Simulation summary

compound & symmetry & case & theory & remark & result & experiment \\
\hline
ZnLiSb & P4/nmm & ε_biax = +1% in the (100) plane & MACE-MPA-0 (machine-learned potential) & - & volume 21.2 Å³/atom & - \\
TiInN2 & P4/mmm & - & GGA-PBEsol & - & bulk modulus 216 GPa & - \\
TaScB2 & Pmn2_1 & +1.5% [010] uniaxial strain & r²SCAN & - & density of states within about 0.2 eV of the Fermi level 0.482 states/eV per atom & - \\
ZnMgO2 & P3m1 & under 10 GPa & PET-OMat-S (machine-learned potential) & - & volume 11.5 Å³/atom & - \\
MnCrPGe & Cm & - & LAK & doubtful & magnetic moment 0.00 μB/atom & - \\
W3Ge2Si4 & Cm & under 8 GPa & SCAN & - & density of states within about 0.2 eV of the Fermi level 0.082 states/eV per atom & - \\
Li2Br3 & R-3c & - & PBE+D4 & doubtful: it includes the strain energy of another functional's geometry & formation energy -1.29 eV/atom & - \\
Ti2SiGe & Pmmm & +2.25% shear strain between [001] and [010] & PET-OMat-S (machine-learned potential) & - & energy relative to the unstrained cell -0.024 meV/atom; shear stress -0.088 GPa & - \\
rock-salt RbBr & Fm-3m & - & GGA-PBE & - & volume 43.2 Å³/atom & volume = 40.65 Å³/atom (diffraction) \\
MoNbO5 & Amm2 & ε_biax = -0.75% in the (001) plane & CHGNet 0.3.0 (machine-learned potential) & - & energy relative to the unstrained cell 1.560 meV/atom; mean in-plane stress, positive in tension -2.308 GPa & - \\
SiGe3C4 & P-43m & +1.5% biaxial strain in the (111) plane & MACE-MPA-0 (machine-learned potential) & - & volume 12.2 Å³/atom & - \\
PbSi5N8 & R-3m & - & PBEsol+D3(BJ) & - & electron effective mass 0.30 m_e & - \\
AlGa4In3P8 & Pm & - & GFN1-xTB (tight binding) & - & volume 23.4 Å³/atom & - \\
Cu3Co & Cmmm & ε_biax = +1.5% in the (001) plane & GGA-PBE & - & magnetic moment 0.34 μB/atom & - \\
BaSrPt2O6 & P-6m2 & at 7.5 GPa & MACE-MPA-0+D3(BJ) (machine-learned potential) & - & volume 13.8 Å³/atom & - \\
W3Mo5 & Cmm2 & - & PET-OMat-S (machine-learned potential) & without LO-TO splitting & highest zone-center phonon 247 cm-1 & - \\
Al2NiTi & Fm-3m & - & r²SCAN & doubtful & shear modulus (Hill average) 22.77 GPa; Young's modulus (Hill average) 64.56 GPa; elastic constant C11 134.1 GPa; elastic constant C12 128.8 GPa; elastic constant C44 63.69 GPa; Poisson's ratio (Hill average) 0.418 & - \\
Zn5STe4 & R3m & - & DFT-LDA & - & hole mass (harmonic mean over directions) 0.190 m_e & - \\
VSe2 & - & 2D slab, uniaxially strained by -0.5% along a shortest lattice vector & optB88-vdW & not the ground state; doubtful & magnetic moment 0.10 μB/atom & - \\
columbite TiO2 & - & -0.5% [001] uniaxial strain & SevenNet-l3i5+D3(BJ) (machine-learned potential) & - & volume 10.3 Å³/atom & unstrained TiO2 (P42/mnm): volume = 10.41 Å³/atom (diffraction) \\
CoPtFe2 & Pmm2 & - & r²SCAN & doubtful: it includes the strain energy of another functional's geometry & formation energy -0.16 eV/atom & - \\
NbC & P-6m2 & - & PET-OMAD-S (machine-learned potential) & without LO-TO splitting & highest zone-center phonon 471 cm-1 & NbC (Fm-3m): zone-centre TO phonon = 17 THz (zone-centre optical mode, TO and LO not distinguished) \\
MoZr2HfN4 & C2/m & - & GGA-PBEsol & - & volume 11.2 Å³/atom & - \\
rock-salt YSb & Fm-3m & - & LAK & - & density of states within about 0.2 eV of the Fermi level 0.105 states/eV per atom & - \\